Q: What does r²SCAN give for HfMnCo4 (space group F-43m)?
A: The enthalpy of formation is -0.26 eV atom⁻¹.

Task: estimate the r²SCAN+U result for neutral V(Sn) in ZnNiSnO4 (space group Imma) (Sn-rich growth conditions).
Answer: defect formation enthalpy ΔH_f 9.31 eV

Q: What does r²SCAN+rVV10 give for the (11-21) surface of Sr2Ca3As3 (space group P63/mcm)?
A: The γ_surf is 0.76 J/m².

Task: estimate the r²SCAN result for Pb2Gd22O35 (space group P2/m).
Answer: enthalpy of formation -3.50 eV atom⁻¹

Experiment gives MnO2 (P42/mnm) a volume of 9.26 Å³/atom (diffraction).
Task: estimate the r²SCAN+U result for MnO2 (space group Pbcn).
Answer: volume per atom 9.1 Å^3/atom

Q: What does r²SCAN give for LiTaO2 (space group P63/mmc)?
A: The enthalpy of formation is -2.53 eV atom⁻¹.

Q: What does HSE give for LiAgCdSiS4 (space group I-4)?
A: The calculated direct band gap is 3.51 eV.

Task: estimate the r²SCAN result for TmAlO3 (space group Pnma).
Answer: shear modulus μ 131 GPa and Young modulus 328 GPa

Task: estimate the HSE result for Sr2InAsO6 (space group P2_1/c).
Answer: calculated band gap E_g 2.89 eV

Q: What does GGA-PBEsol give for Hf8Tl2Al2N5 (space group P-3m1)?
A: The mass per unit volume is 12.44 g cm⁻³, the signed distance to the hull of all other phases (positive above) is 33 meV per atom and the density of states at the Fermi level is 0.25 per eV per atom.

Q: What does r²SCAN give for Fe2Co (space group P-3m1)?
A: The mass per unit volume is 8.27 g cm⁻³, the signed distance to the hull of all other phases (positive above) is 6 meV per atom, the cohesive energy is 4.84 eV atom⁻¹ and the density of states at the Fermi level is 0.39 per eV per atom.

Q: What does r²SCAN give for LiNiAu6 (space group Pmmm) (remark: the magnetic order is undecided)?
A: The maximum local magnetic moment is 0.86 μB, the net magnetization is 0.02 T, the magnitude of the spin polarisation P at the Fermi energy is 2 % and the energy of the lowest non-ferromagnetic order relative to the ferromagnetic state is -16 meV per magnetic atom.

Task: estimate the HSE result for LiScHf4Zr15O39 (space group P1).
Answer: calculated direct band gap 2.21 eV

Q: What does r²SCAN give for Ni2AuSn4 (space group R-3m)?
A: The shear modulus μ is 43 GPa and the Young modulus is 113 GPa.

Task: estimate the r²SCAN result for ordered In1.5Ga0.5O3 (space group Cm).
Answer: enthalpy of formation -1.82 eV atom⁻¹

Q: What does r²SCAN+rVV10 give for Ge8Te7Se (space group R3m)?
A: The enthalpy of formation is -0.05 eV atom⁻¹.

Task: estimate the r²SCAN+rVV10 result for CsRbAuTl2In4 (space group P4/nmm).
Answer: enthalpy of formation -0.23 eV atom⁻¹

Q: What does HSE give for Li2Mg2W2O9 (space group P3c1)?
A: The calculated band gap E_g is 5.08 eV.

Task: estimate the r²SCAN result for Ag2HgSiO4 (space group Fmm2).
Answer: net magnetization 0.00 μ_B/atom

Task: estimate the r²SCAN+rVV10 result for Cs2InBTe5 (space group Cc).
Answer: mass per unit volume 4.80 g cm⁻³, signed distance to the hull of all other phases (positive above) 98 meV per atom and cohesive energy 3.14 eV atom⁻¹

Q: What does r²SCAN+rVV10 give for Sr3GaN3 (space group P21/c)?
A: The shear modulus μ is 40 GPa and the Young modulus is 103 GPa.

Q: What does r²SCAN give for ZrSnSe (space group P4/nmm)?
A: The enthalpy of formation is -0.96 eV atom⁻¹.

Task: estimate the a learned potential, harmonic, on a structure that the potential relaxed and DFT didn't result for Ga3BN4 (space group Cm).
Answer: minimum optical mode frequency at Γ from a machine-learning force field (MLFF, imaginary modes negative) 52 cm-1, highest zone-centre mode wavenumber from an ML force field neglecting LO/TO splitting 843 cm-1, MLIP-predicted frequency of the softest cell-doubling mode (negative for an unstable mode) -137 cm-1, wavenumber of the largest imaginary mode from a machine-learned force field (written as negative, 0 if absent) -137 cm-1 and upper limit of the phonon spectrum predicted by an ML potential 1000 cm-1

Task: estimate the r²SCAN result for the (100) surface of NaLiRh5CuAu4In20 (space group Cm) (remark: on the NaRhAuIn4 side of (100), C next to Rh, O to In and Na).
Answer: energy barrier for CO2 dissociation from the molecularly adsorbed state (r²SCAN) 1.02 eV, DFT-r2SCAN transition-state energy for bond cleavage in CO2 -0.03 eV and dissociative chemisorption energy of CO2 with fragments on neighbouring sites at the r²SCAN level -1.23 eV